Simulation summary

| Compound | Space group | System | Method | Remark | Result | lab value |
|---|---|---|---|---|---|---|
| MoW$_{2}$S$_{2}$Se$_{4}$ | P3m1, No. 156 | - | rev-vdW-DF2 | - | calculated minimum direct energy gap 0.852 eV | - |
| InGe | F-43m | - | AM05 | - | volume per atom 29 A^3/atom | - |
| PbLa$_{2}$I$_{2}$ | R-3m, No. 166 | +0.5% equibiaxial strain in (001) | LDA | - | median optical transition energy E$_{med}$ 1.197 eV | - |
| CuFe$_{3}$O | Pm-3m, No. 221 | - | BEEF-vdW | - | bulk modulus 154 GPa | - |
| PbPu$_{3}$ | P4mm, No. 99 | - | PBEsol | - | DOS within ~0.4 eV of E$_{F}$ 3.417 states/eV per atom; highest spin moment of any atom 5.117 μ_B | - |
| Ni3Cd | I4/mmm | - | PBEsol | - | formation enthalpy 0.1 eV/atom | - |
| Pt$_{5}$PdB$_{2}$ | Immm, No. 71 | - | LDA | - | calculated band-gap energy 0.0 eV | - |
| C$_{7}$H$_{13}$Cl$_{2}$N | P2$_{1}$2$_{1}$2$_{1}$, No. 19 | pressurized to 1 GPa | HSE06+D3(BJ) | doubtful: the cell isn't fully relaxed; without LO-TO splitting | maximum zone-center phonon frequency (no LO-TO splitting) 3179 cm-1 | - |
| hexagonal tungsten carbide | - | [11-20] axis strained uniaxially by +3% | SOGGA | - | DOS within ~0.2 eV of E$_{F}$ 0.148 states/eV per atom; E$_{strain}$ 16.37 meV/atom; tension-positive uniaxial stress 17.33 GPa | - |
| ScNdOS$_{2}$ | P4/nmm, No. 129 | - | PBEsol | - | volume per atom 18 A^3/atom | - |
| NbAuS$_{3}$ | P2$_{1}$/m, No. 11 | - | r2SCAN+D3(BJ) | - | strong-absorption onset (α = 10 μm⁻¹) 1.389 eV; power reflection coefficient at 589 nm 34.74 %; index of refraction n for 589 nm light 3.399; extinction coefficient at 589 nm 1.218; index of refraction n for 193 nm light 1.691; extinction coefficient at 193 nm 2.020 | - |
| Pd$_{6}$CoFe$_{5}$ | Immm, No. 71 | - | PET-OMat-S (machine-learned potential) | - | bulk modulus 145 GPa | - |
| SeOH2 | Pca21 | at 6 GPa | r2SCAN+D3(BJ) | - | volume per atom 10 A^3/atom | - |
| AuAg4NiSn2 | Amm2 | - | PBEsol | - | volume per atom 17 A^3/atom | - |
| OsPt4Ni3 | I4/mmm | - | PBEsol | - | minimum optical phonon frequency ω$_{min}$ at the Γ point (imaginary modes negative) 86.66 cm-1 | - |
| NiRu$_{2}$Nb | P4/mmm, No. 123 | - | WC | - | DOS within ~0.2 eV of E$_{F}$ 0.849 states/eV per atom; mean Fermi velocity ⟨v$_{F}$⟩ 4.208 10⁵ m/s | - |
| SnCo$_{2}$Ti | P4/mmm, No. 123 | +1% equibiaxial strain in (001), other strain components zero | r²SCAN | - | calculated band-gap energy 0.0 eV | - |
| RhBaO$_{6}$I | P312, No. 149 | pressurized to 10 GPa | PBEsol+DMFT | - | largest persistent d-electron local moment in the paramagnet 0.017 μ_B; largest instantaneous d-electron local moment 1.026 μ_B | - |
| Ga$_{5}$Pd$_{4}$Co | P4/mmm, No. 123 | same cell size and shape as CoPd$_{4}$Al$_{5}$ | PBEsol | - | net magnetization 0.1 μB/atom | - |
| Li$_{4}$Rb$_{3}$KTe$_{4}$ | I4mm, No. 107 | -0.5% equibiaxial strain in (001) | HSE06 | - | lattice parameter a 6.918 Å; c lattice constant 15.89 Å; crystal density 3.639 g/cm³; average nearest-neighbor distance 3.114 Å; shortest bond length from Rb to its first coordination sphere 3.633 Å; maximum distance from Rb to its first-shell neighbors 3.787 Å | - |
| Al$_{4}$GaP$_{4}$As | R3m, No. 160 | +1.2% shear deformation between [0001] and [11-20] | HSE06 | - | calculated minimum direct energy gap 2.734 eV; directional harmonic mean hole mass ⟨1/m$_{h}$*⟩⁻¹ 0.344 mₑ; median optical transition energy E$_{med}$ 5.594 eV | - |
| TiTaNb | P3m1 | - | r²SCAN | - | minimum optical phonon frequency ω$_{min}$ at the Γ point (imaginary modes negative) 128.1 cm-1 | - |
| MoNa$_{2}$F$_{6}$ | P-31m, No. 162 | +1.5% equibiaxial strain in (10-10), other strain components zero | r²SCAN | - | calculated band-gap energy 0.6 eV | - |
| PdCo$_{2}$GeSi$_{2}$ | P4/mmm, No. 123 | pressurized to 6 GPa | PBEsol+SOC | - | highest spin moment of any atom 0.480 μ_B; maximum absolute m$_{orb}$ over all atomic sites 0.021 μ_B | - |
| Ag$_{3}$AuBa$_{2}$Ge$_{4}$ | P-4m2, No. 115 | same cell size and shape as Ba$_{2}$AuAg$_{3}$Sn$_{4}$ | BEEF-vdW | - | DOS within ~0.2 eV of E$_{F}$ 0.572 states/eV per atom | - |
| ordered Sn$_{0.5}$Ge$_{1.5}$C | P3m1, No. 156 | - | PET-OMat-S (machine-learned potential) | without LO-TO splitting | maximum zone-center phonon frequency (no LO-TO splitting) 637 cm-1 | - |
| CH$_{8}$N$_{4}$O$_{4}$S | P-1, No. 2 | - | rVV10 | doubtful: the cell isn't fully relaxed | directional harmonic mean hole mass ⟨1/m$_{h}$*⟩⁻¹ 6.055 mₑ | - |
| Pb$_{5}$Ge$_{4}$Si$_{7}$ | Pm, No. 6 | - | HSE06 | - | calculated band-gap energy 0.0 eV | - |
| X2 phase YSO | - | +2% equibiaxial strain in (001) | OFR2 | - | calculated band-gap energy 4.8 eV | unstrained Y2SiO5 (C2/c): optical gap = 6.69 eV (8 K) |
| C$_{16}$H$_{8}$N$_{2}$ | P-1, No. 2 | pressurized to 2 GPa | HSE06+D3(BJ) | - | calculated band-gap energy 1.9 eV | - |
| hexagonal close-packed palladium | - | - | MEAM (force field) | - | volume per atom 15 A^3/atom | Pd (Fm-3m): volume = 14.71 Å³/atom (diffraction) |
| Pd$_{2}$AgY$_{3}$Si$_{2}$Ge | Amm2, No. 38 | +3% [100] uniaxial strain, lateral dimensions fixed | LAK | - | DOS within ~0.2 eV of E$_{F}$ 0.544 states/eV per atom | - |